Computed values

We ran HSE06@PBE on Na3 S3 Sb1 Se1 [R3m] (under biaxial strain of -0.75% in the (0001) plane) and found that its calculated min. direct gap is 2.819 eV. We ran LAK on ordered Mo0.5W0.5B [I41md] and found that its near-Fermi-level density of states (DOS, window half-width ≈ 0.2 eV) is 0.304 states/eV per atom. When AuZn2Ga2 [Ccc2] (-0.5% biaxial strain in the (010) plane) is calculated with DFT (PBE), the longest Zn bond length in the first coordination shell is 3.067 Å. When ordered Mg0.5Zn0.5O [Cm] (Cm ordering) is calculated with DFT-LDA, the E − E(Pm ordering) is -2.261 meV atom⁻¹. When cubic BaTiO3 [Pm-3m] (+2.25% shear strain between [110] and [001]) is calculated with DFT (PBEsol), the energy difference ΔE with respect to the unstrained lattice is 2.404 meV atom⁻¹ and the shear stress τ is 2.841 GPa. We ran rSCAN on Au1 Cs1 O1 [Cmcm] and found that its electron band mass is 0.93 mₑ. We ran GLLB-SC on a sheet of GeBi2Te4 (+1% uniaxial strain along a shortest lattice vector) and found that its electron band mass is 0.13 mₑ. We ran DFT (PBE) on MgCd3Se4 [Amm2] and found that its volume per atom is 29.1 Å³ per atom. When CaCdIn10 [P6/mmm] is calculated with PET-OMAD-S (machine-learned potential), the volume per atom is 27.9 Å³ per atom. We ran DFT (PBE) on anti-CdI2-type Ag2O and found that its C13 is 98.43 GPa, its C33 is 166.8 GPa, its C44 is 30.01 GPa, its polycrystalline Poisson's ratio ν (Hill average) is 0.393, its vL (polycrystal) is 3.776 km/s and its transverse sound velocity vt of the polycrystalline aggregate is 1.588 km/s. When ordered In0.5Ga0.5Se0.5Te0.5 [R3m] is calculated with PBE+D3(BJ), the harmonic average of the effective mass of holes over crystal directions is 0.123 mₑ, the G_VRH is 16.58 GPa, the modulus of elasticity (Hill average) is 41.37 GPa, the C11 is 69.41 GPa and the C12 is 19.37 GPa. When Nb1 O8 Ti1 V2 [C2/m] (under biaxial strain of -0.5% in the (010) plane) is calculated with DFT (PBE), the longest V bond length in the first coordination shell is 1.996 Å and the strain perpendicular to the (010) plane is 0.328 %. We ran DFT (PBE) on TaNb2AsO10 [Pm] (at 2.5 GPa) and found that its a is 4.887 Å, its unit cell dimension b is 3.426 Å, its lattice constant c is 12.29 Å, its crystallographic density Dx is 4.859 g/cm3, its mean nearest-neighbour distance is 1.836 Å and its min. O–1NN distance is 1.712 Å. When orthorhombic tridymite (SiO2) [C2221] (under biaxial strain of -2% in the (001) plane) is calculated with Vashishta (force field), the volume per atom is 13.9 Å³ per atom. Measurements on unstrained SiO2 (C2221) find a volume of 15.08 Å³/atom (diffraction). We ran DFT (PBE) on ordered MgSe0.25Te0.75 [P3m1] (under biaxial strain of -1% in the (0001) plane) (remark: without LO-TO splitting) and found that its highest-frequency Γ mode without LO–TO splitting is 298 1/cm. When La2 Ni1 O4 [Fmmm] (shear strain of +1.5% between the [110] and [001] directions) is calculated with DFT (PBE) (remark: doubtful), the calculated electronic band gap is 0.50 eV. Experiment gives unstrained La2 Ni1 O4 (phase not stated) a band gap of 4.0 eV. We ran DFT (PBE) on Br1 Cs1 F2 Tl1 [Imm2] and found that its volume per atom is 29.4 Å³ per atom. When As1 In2 N1 [P3m1] (under biaxial strain of -1.5% in the (10-10) plane, other dimensions fixed) is calculated with DFT (PBE), the near-Fermi-level density of states (DOS, window half-width ≈ 0.2 eV) is 0.184 states/eV per atom. When tetragonal BiOBr [P4/nmm] is calculated with GW (G₀W₀@LDA), the calculated electronic band gap is 3.25 eV. Experimentally, it has a band gap of 2.7 eV (matlockite, indirect, approximate value). We ran DFT (PBEsol) on Co1 Ga2 Re3 V2 [R3m] (in the unit cell of V2Mn3CoGa2) and found that its calculated electronic band gap is 0.00 eV. When As1 In6 P5 [C222] (under biaxial strain of +1.2% in the (001) plane) is calculated with r2SCAN meta-GGA, the volume per atom is 26.5 Å³ per atom. We ran DFT (PBEsol) on ordered Ge1.5Si1.5N4 [P-6] (under biaxial strain of +1.6% in the (0001) plane, other dimensions fixed) and found that its mean nearest-neighbour distance is 1.783 Å, its min. Si–1NN distance is 1.756 Å and its longest Si bond length in the first coordination shell is 1.769 Å. We ran DFT-LDA on C2 W1 Zr1 [R-3m] and found that its a is 3.150 Å, its lattice constant c is 15.48 Å, its crystallographic density Dx is 11.20 g/cm3 and its mean nearest-neighbour distance is 2.204 Å. We ran GW (G₀W₀@PBE) on H [Cmmm] and found that its calculated electronic band gap is 14.59 eV. In the lab, H2 (solid, P63/mmc) shows an optical gap of 11.1 eV (solid hydrogen, absorption edge, approximate). We ran r2SCAN meta-GGA on In2O3 [R-3] (+1.8% shear strain between [0001] and [11-20]) and found that its electron band mass is 0.21 mₑ. Experiment gives unstrained In2O3 (Ia-3) an electron mass of 0.3 m_e (density-of-states). When ordered Ga0.5Al0.5N [P3m1] (ordered, space group P3m1, 17% unlike pairs) is calculated with PBE+D4 (remark: doubtful: it includes the strain energy of another functional's geometry), the total energy with respect to the P3m1 configuration with 33% unlike-atom pairs is -1.642 meV atom⁻¹. When As1 Ga1 In2 Sb2 [P3m1] is calculated with PET-OMat-S (machine-learned potential), the G_VRH is 19.93 GPa, the modulus of elasticity (Hill average) is 51.28 GPa, the C11 is 65.30 GPa, the C12 is 29.29 GPa, the C13 is 21.71 GPa and the C33 is 85.08 GPa. When cubic SrHfO3 is calculated with PET-MAD-S 1.6 (machine-learned potential), the volume per atom is 13.9 Å³ per atom. When O8 P2 Zn3 [C2/c] is calculated with vdW-DF2, the calculated min. direct gap is 3.436 eV. We ran DFT (PBEsol) on Ca1 Cd1 Mg2 O4 [Cm] and found that its heat of formation is -2.27 eV per atom. We ran HSE03 on Al3 C3 Sc1 [P63/mmc] (under uniaxial strain of -1% in the [0001] direction) (remark: doubtful: the step to a band edge, which was taken from another method's bands, may not hold here) and found that its calculated min. direct gap is 2.171 eV. When CrMoN2 [P-3m1] (P-3m1 order with 62% unlike pairs) is calculated with DFT (PBE), the spin polarization ratio near the Fermi energy is -0.05 %.